{"formula": "CsFe2As2", "sg": "I4/mmm", "case": "(101) surface, 3.6 Å film", "xc": "PW91", "WF [eV]": 3.80, "experiment": "CsFe2As2 (122-type iron arsenide, I4/mmm): work function 1.3 eV ((001) face, photoemission spectroscopy)"}
{"formula": "CuPt-ordered In0.5Ga0.5As(11-20)", "sg": "R3m", "case": "thickness t = 8.3 Å", "xc": "PET-OMat-S+D3(BJ) (machine-learned potential)", "surface energy σ [J m-2]": 0.67}
{"formula": "LiZnP", "case": "(110) film, about 8 Å thick", "xc": "PBEsol", "ionization potential [eV]": 4.05}
{"formula": "LaIrIn5", "sg": "P4/mmm", "case": "neutral iridium antisite on the indium site (11-fold site), 28 atoms per supercell", "xc": "r2SCAN", "mean density of states in a window of roughly ±0.4 eV centred on E_F [states/eV per atom]": 0.402}
{"formula": "ordered Hf0.5Zr0.5O2(100)", "sg": "Pmmn", "case": "thickness t = 3.6 Å", "xc": "PBE0@PBE", "calculated band-gap energy [eV]": 6.24}
{"formula": "In2CS(11-20)", "sg": "P3m1", "case": "thickness t = 7.6 Å", "xc": "rVV10", "electron affinity [eV]": 4.66}
{"formula": "Ta4Nb2C3", "sg": "Cm", "xc": "r2SCAN", "mean density of states in a window of roughly ±0.4 eV centred on E_F [states/eV per atom]": 0.373}
{"formula": "ordered HfSe1.5Te0.5", "sg": "P3m1", "case": "arsenic substitutional on selenium (site 2 of 3), substituted fraction x = 1/12", "xc": "PBE+D3(BJ)", "lattice constant a [Å]": 3.740, "c [Å]": 12.33, "average distance from the dopant site to its 3 nearest neighbors [Å]": 2.644, "relative change in mean atomic volume [%]": -1.401}